Computed values

When ordered Hg0.5Zn0.5S (space group P3m1) is calculated with LDA, the electron band mass is 0.05 m_e.

We ran PBE on ScAlO3 (scandium aluminate) (space group R32) (ε_biax = +1.5% in the (10-10) plane) and found that its lattice constant c is 13.88 angstrom, its theoretical density is 3.808 g/cm3, its average nearest-neighbor distance is 1.971 angstrom, its smallest first-neighbour distance of scandium is 2.029 angstrom, its d_max from Sc to its first coordination shell is 2.249 angstrom and its out-of-plane strain normal to (10-10) is -1.071 %. Experimentally, unstrained ScAlO3 (perovskite, Pnma) has a density of 4.28 g/cm³.

When Rb4TiPtBr12 (space group P-3m1) is calculated with PET-MAD-S 1.6+D3(BJ) (machine-learned potential), the stiffness matrix element C44 is 2.33 GPa and the isotropic Poisson ratio (VRH) is 0.315.

When FeGa2Te4 (space group P-42m) (external pressure of 1.5 GPa) is calculated with PBE, the atomic volume is 29.9 A^3/atom.

We ran B3PW91 on zinc-blende aluminum phosphide and found that its calculated band gap E_g is 2.84 eV. Experiment gives it a band gap of 2.45 eV (300 K, indirect absorption edge).

We ran HSE06 on indium antimonide-I (ε_biax = +1% in the (111) plane) (remark: doubtful: the gap is so narrow that the bands may be crossed or inverted) and found that its calculated band gap E_g is 0.04 eV. In the lab, unstrained InSb (cubic, F-43m) shows a band gap of 0.18 eV (300 K).

When Na5InS4 (space group P21/m) (+0.75% biaxial strain in the (010) plane) is calculated with PBEsol, the directional harmonic mean hole mass ⟨1/m_h*⟩⁻¹ is 0.646 m_e, the energy relative to the unstrained structure is 0.127 meV per atom and the average of the two in-plane principal stresses (tension taken as positive) is 0.262 GPa.

When Pr2V2O7 (space group Fd-3m) is calculated with PET-OMat-S (machine-learned potential), the modulus of rigidity (Hill average) is 74.24 GPa, the VRH-averaged elastic modulus E is 194.9 GPa, the stiffness matrix element C11 is 278.9 GPa, the stiffness matrix element C12 is 120.6 GPa, the stiffness matrix element C44 is 71.13 GPa and the isotropic Poisson ratio (VRH) is 0.313.

When hexagonal La2O3 (space group P-3m1) is calculated with PBE (remark: without LO-TO splitting), the top zone-centre optical mode is 427 cm⁻¹. In the lab, La2O3 (P-3m1) shows a highest zone-centre phonon of 408 cm⁻¹ (single crystal, Raman spectroscopy).

We ran vdW-DF-C09 on ordered Hf0.5Zr0.5W2 (space group F-43m) and found that its D(E) averaged from about 0.2 eV below to about 0.2 eV above E_F is 0.438 states/eV per atom.

We ran PET-OMAD-S+D3(BJ) (machine-learned potential) on Al2GaNP2 (space group P3m1) (external pressure of 3 GPa) and found that its atomic volume is 16.3 A^3/atom.

We ran PET-MAD-S 1.6 (machine-learned potential) on BaBF4I (space group F-43m) (with the lattice vectors of SrBF4I) (remark: without LO-TO splitting) and found that its top zone-centre optical mode is 1008 cm⁻¹.

When hexagonal tungsten carbide (under biaxial strain of -4.5% in the (0001) plane, other dimensions fixed) is calculated with PET-OMat-S (machine-learned potential), the energy relative to the unstrained structure is 134.9 meV per atom and the average of the two in-plane principal stresses (tension taken as positive) is -50.29 GPa.

We ran PET-OMat-S (machine-learned potential) on BiSbO4 (space group P-4m2) and found that its atomic volume is 13.1 A^3/atom. When BiSbO4 (C2/c) is measured, the volume is 12.86 Å³/atom (293 K, diffraction).

We ran PET-OMAD-S (machine-learned potential) on LiBe2SiGe (space group P4/nmm) and found that its stiffness matrix element C44 is 37.36 GPa.

We ran r2SCAN on ScYO3 (space group Cm) and found that its formation energy from the elements is -3.73 eV/atom.

When Cd2PbP2 (space group P-4m2) is calculated with SCAN (remark: doubtful: it includes the strain energy of another functional's geometry), the formation energy from the elements is 0.15 eV/atom.

We ran PBEsol on ordered Ga0.5Al0.5N (space group P3m1) (ε_biax = -1% in the (0001) plane) and found that its directional harmonic mean hole mass ⟨1/m_h*⟩⁻¹ is 0.602 m_e.

We ran PBE+D3(BJ) on ordered Ge0.5Si0.5N (space group P3m1) and found that its theoretical density is 4.052 g/cm3, its average nearest-neighbor distance is 1.824 angstrom, its cell parameter a is 2.943 angstrom, its lattice constant c is 7.033 angstrom and its Ge-site bond length averaged over the 3 nearest neighbours is 2.012 angstrom.

We ran PBEsol on K3Cl2I (space group P-6m2) (external pressure of 2 GPa) and found that its calculated band gap E_g is 3.47 eV.

When MnZnS2 (space group P-3m1) is calculated with optB88-vdW (remark: not the ground state), the atomic volume is 17.3 A^3/atom.

We ran PET-OMat-S (machine-learned potential) on Fe2Co2Pd3 (space group I4mm) and found that its lowest q = 0 optical phonon frequency ν_opt (minus sign if imaginary) is 72.77 cm⁻¹.

We ran LDA on ordered ZrS1.5Se0.5 (space group P3m1) and found that its atomic volume is 22.2 A^3/atom.

We ran PBE on Sn2Ge2STe3 (space group Cm) (+2% biaxial strain in the (010) plane) and found that its atomic volume is 29.6 A^3/atom.